DFT (LDA) run on Cu2CdSnS2Se2 (space group Fmm2) finished: average volume per atom = 22 Å^3/atom
DFT-r2SCAN run on Sr2SnPbSi (space group Pm) finished: average volume per atom = 31 Å^3/atom
MACE-MPA-0 (machine-learned potential) run on In3AlP2As2 (space group Cm) finished: average volume per atom = 26 Å^3/atom
WC run on Ba2Cu3S5 (space group Cmmm), +1% isotropic strain within the (001) plane finished: average volume per atom = 24 Å^3/atom
SOGGA run on MgTiF6 (space group Fm-3m) finished: average volume per atom = 14 Å^3/atom
DFT-PBEsol run on ScNi4In (space group Cmmm) finished: average volume per atom = 14 Å^3/atom
PBEsol+U run on GaAsO4 (space group I-4) finished: average volume per atom = 16 Å^3/atom; vs observed: GaAsO4 (P3121): volume 13.61 Å³/atom (173 K, diffraction)
BEEF-vdW run on Ta3PtN (space group Pm-3m) finished: average volume per atom = 15 Å^3/atom
PET-OMAD-S (machine-learned potential) run on In4NSb2As (space group Pmm2) finished: average volume per atom = 27 Å^3/atom
DFT-HSE06 run on rocksalt InAs, +2% isotropic strain within the (001) plane finished: average volume per atom = 24 Å^3/atom; vs observed: unstrained InAs (F-43m): volume 27.79 Å³/atom (diffraction)
DFT-PBEsol run on CsTl2TaO4 (space group Cm) finished: average volume per atom = 23 Å^3/atom
PET-OMat-S (machine-learned potential) run on Y2SeS2 (space group C2/m) finished: average volume per atom = 27 Å^3/atom
SevenNet-l3i5+D3(BJ) (machine-learned potential) run on GeSi3O8 (space group P-4) finished: average volume per atom = 15 Å^3/atom
vdW-DF-cx run on SrHfNiAs2 (space group I-4m2) finished: average volume per atom = 21 Å^3/atom
DFT-HSE06 run on MgBeSn2P2As2 (space group P1), +2% biaxial strain in the (001) plane finished: average volume per atom = 24 Å^3/atom
PET-MAD-S 1.6 (machine-learned potential) run on Sn3SeTe2 (space group C2/m) finished: average volume per atom = 31 Å^3/atom
MACE-MPA-0 (machine-learned potential) run on Sc2O3 (space group R-3c) finished: average volume per atom = 12 Å^3/atom; vs observed: Sc2O3 (Ia-3): volume 11.96 Å³/atom (diffraction)
DFT-PBEsol run on LiZnAs (space group P6_3/mmc) finished: average volume per atom = 18 Å^3/atom
PET-OMat-S (machine-learned potential) run on BeMg3STe3 (space group R3m) finished: average volume per atom = 28 Å^3/atom
LAK run on KScSe2 (space group R-3m) finished: average volume per atom = 27 Å^3/atom
DFT-PBEsol run on LaCuS2 (space group P-42_1m) finished: average volume per atom = 22 Å^3/atom; vs observed: LaCuS2 (P21/c): volume 20.86 Å³/atom (diffraction)
DFT-r2SCAN run on Sc8Se7S5 (space group C2) finished: average volume per atom = 23 Å^3/atom
DFT-HSE06 run on Pd9AgAu2 (space group P-3m1) finished: average volume per atom = 16 Å^3/atom
PET-MAD-S 1.6 (machine-learned potential) run on YGaP2 (space group P-4m2) finished: average volume per atom = 26 Å^3/atom
DFT-PBEsol run on MoAl2Cu (space group P4/mmm) finished: average volume per atom = 14 Å^3/atom
rSCAN run on Hf2C (space group P-31m) finished: average volume per atom = 16 Å^3/atom
DFT-PBEsol run on AuCoO2 (space group R-3m) finished: average volume per atom = 11 Å^3/atom
DFT-PBEsol run on Ge2N2O (space group Imm2), +0.8% isotropic strain within the (001) plane finished: average volume per atom = 14 Å^3/atom; vs observed: unstrained Ge2N2O (Cmc21): volume 13.68 Å³/atom (diffraction)
TM run on Ba2NiSbO6 (space group Fm-3m) finished: average volume per atom = 13 Å^3/atom
SCAN run on D022 TaAl3, +2% isotropic strain within the (001) plane finished: average volume per atom = 16 Å^3/atom; vs observed: unstrained TaAl3 (I4/mmm): volume 15.75 Å³/atom (293 K, diffraction)
PET-OMat-S (machine-learned potential) run on defect chalcopyrite ZnAl2Te4 finished: average volume per atom = 32 Å^3/atom
OFR2 run on Y2RuMg (space group P4/mmm) finished: average volume per atom = 24 Å^3/atom